formula; symmetry; case; theory; remark; calculated band gap [eV]; experiment
monoclinic Ba2Sr2AsSe2I; #10; -; B3LYP; -; 1.70; -
tetragonal SrCuSn2Si; #107; with the lattice vectors of SrPtSn2Si; HSE06; -; 0.00; -
monoclinic BAl4Sb5; #8; -; GGA-PBEsol; -; 0.31; -
tetragonal Mg2ZnN2; #139; (100) in-plane biaxial strain of -1.2%; r²SCAN0; -; 2.14; -
cubic MoNi2; #227; with the lattice vectors of NbNi2; HSE06; -; 0.00; -
orthorhombic Y2Si3; #44; -; HSE06; -; 0.00; -
rhombohedral Be3CdZn3Se7; #160; with the lattice vectors of Be3CdZn3S7; HSE06; -; 2.36; -
trigonal NaInGeF6; #149; with the lattice vectors of NaInSnF6; HSE06; -; 5.02; -
L12 HfIr3; -; sheared by +0.75% between the [001] and [110] axes; HISS; -; 0.00; -
orthorhombic Pb8SSe6Te; #65; -; HSE06; -; 0.76; -
trigonal NbMo3S2Se6; #156; -; GGA-PBEsol; -; 0.00; -
CN; Pnnm; +2.4% biaxial strain in the (010) plane; HSE06; doubtful: the k-points may have missed a band edge, or a crossing of bands; 5.14; -
trigonal silver aluminum diselenide; #156; +0.5% axial strain in the [1-100] direction; DD-RSH-CAM; -; 1.91; unstrained AgAlSe2 (I-42d): band gap 2.55 eV
HfZrPdZn; P4mm; -; HSE06; -; 0.00; -
orthorhombic Cu2SiS3; #36; (010) in-plane biaxial strain of +1.5%; r²SCAN; -; 1.47; unstrained Cu2SiS3 (phase not stated): band gap 2.56 eV
orthorhombic Ta3MoRu4Au4; #44; -; vdW-DF-C09; -; 0.00; -